Calculations on Li2SnF6 [R-3] with r2SCAN+rVV10 yield a compression modulus of 29 GPa.
With DFT-r2SCAN, we obtain for NH₄VHCl₂ [P2₁/m] an atomic volume of 12.3 Å3/atom.
Calculations on hexagonal perovskite rubidium cobalt trichloride with r2SCAN+U yield a theoretical density of 3.24 g/cm³ and an energy relative to competing phases of -2 meV/atom.
Calculations on tin [Cmcm] with DFT-PBE yield an atomic volume of 39.7 Å3/atom. As measured, Sn (I41/amd) has a volume of 27.05 Å³/atom (diffraction).
Calculations on Rb₂KFeF₅ [Pmm2] with DFT-HSE06 yield a maximum local magnetic moment of 3.46 μ_B, a magnetic polarization J of 0.00 T and a FM stabilisation energy against the most favourable competing order of -27 meV per magnetic atom.
With DFT-PBE, we obtain for NbRh3 [Pm-3m] a formation enthalpy of -0.54 eV atom⁻¹.
With DFT-PBE, we obtain for Ir6Ga2B [I4/m] a formation enthalpy of -0.18 eV atom⁻¹.
With DFT-PBE, we obtain for KBeAs [P6₃/mmc] a theoretical density of 2.95 g/cm³, an energy relative to competing phases of -74 meV/atom and a cohesive energy of the solid of 2.92 eV atom⁻¹.
With r2SCAN+D4, we obtain for P₄S₃Br₂ [Cm] a calculated band-gap energy of 1.98 eV.
With DFT-PBE, we obtain for CsPt₂Se₃ [R3̄m] an atomic volume of 30.0 Å3/atom.
With r2SCAN+U, we obtain for Li2Ni3RuO8 [R-3] a maximum local magnetic moment of 1.52 μ_B, a magnetic polarization J of 0.33 T and a FM stabilisation energy against the most favourable competing order of -1.4 meV per magnetic atom.
Calculations on TlTaN₂ [I4̄2d] with r2SCAN+rVV10 yield a formation enthalpy of -0.68 eV atom⁻¹.